Computed values

crystal  space group  case  theory  remark  volume [Å³/atom]  measured
1T-HfS2  P-3m1  -  BEEF-vdW  -  24.2  -
TiPt2Al5  I4/mmm  -2.4% uniaxial strain along [100]  HSE06  -  15.0  -
Rb2AuI3Br2  #2  -  HSE06  -  43.5  -
Sn3Zr2SSe9  #156  -  PET-MAD-S 1.6+D3(BJ) (machine-learned potential)  -  25.6  -
CoAg6Al  #123  -  EAM (force field)  not the ground state  16.2  -
PdCo2PtGe2  #156  -  HSE12s  -  13.4  -
ordered Zn0.6Hg0.4S0.8Te0.2  #44  +0.8% biaxial strain in the (001) plane  r2SCAN  -  23.8  -
La2Pt3Ag3  #38  -  r2SCAN  -  21.3  -
HfMo2Si3C6  #156  -  PET-OMat-S (machine-learned potential)  -  12.1  -
iron oxyfluoride  #92  -  r2SCAN  not the ground state  11.4  -
Cu6Sn  R-3m  +1.5% biaxial strain in the (10-10) plane  SOGGA  -  12.8  -
MnAl2PbO6  R3  -  PBEsol  not the ground state  10.2  -
Ba8Cu3Au3Zn2  Fmm2  Fmm2 order with 25% unlike pairs  PET-OMat-S (machine-learned potential)  -  34.5  -
Sn2VS4Te2  #8  -  rev-vdW-DF2  -  24.4  -
chalcopyrite AgGaSe2  I-42d  -  LDA  -  23.8  volume 24.26 Å³/atom (diffraction)
Ni3Cu3Ga2  #47  +1.5% biaxial strain in the (010) plane  PET-OMat-S (machine-learned potential)  -  12.0  -